DFT results

We ran PBE+D3(BJ) on 1T-SnSe2 in P-3m1 and found that its atomic volume is 25.5 Å3/atom. In the lab, it shows a volume of 25.64 Å³/atom (diffraction).
We ran MACE-MPA-0 (machine-learned potential) on Na2TaNbO6 in R3 and found that its atomic volume is 12.4 Å3/atom.
When tetragonal Ti5MnBi2 in #140 is calculated with DFT-PBE, the atomic volume is 18.9 Å3/atom.
When cubic Tl2HgBiF6 in #225 is calculated with DFT-PBEsol, the atomic volume is 20.5 Å3/atom.
We ran DFT-PBE on orthorhombic Ti2MoCN2 in #44 and found that its atomic volume is 10.0 Å3/atom.
When CO2 in I-42d is calculated with MACE-MPA-0+D3(BJ) (machine-learned potential), the atomic volume is 7.9 Å3/atom. When CO2 (Pa-3) is measured, the volume is 14.82 Å³/atom (150 K, diffraction).
When orthorhombic CoPt2Si6 in #71 is calculated with PET-OMat-S (machine-learned potential), the atomic volume is 15.1 Å3/atom.
We ran DFT (LDA) on cubic K2NaAlF6 in #225 (-1.5% biaxial strain in the (111) plane) and found that its atomic volume is 12.1 Å3/atom. In experiments on unstrained K2NaAlF6 (Fm-3m), the volume is 13.36 Å³/atom (diffraction).
We ran PBE+D3(BJ) on InVSe4 in Pmn21 (+0.8% biaxial strain in the (001) plane) and found that its atomic volume is 22.2 Å3/atom.
We ran DFT (LDA) on hexagonal ScB5N6 in #189 and found that its atomic volume is 9.1 Å3/atom.
We ran SevenNet-l3i5+D3(BJ) (machine-learned potential) on orthorhombic Pb2SnTiO6 in #25 and found that its atomic volume is 13.4 Å3/atom.
We ran PET-OMat-S (machine-learned potential) on tetragonal LiAl in #123 and found that its atomic volume is 15.4 Å3/atom.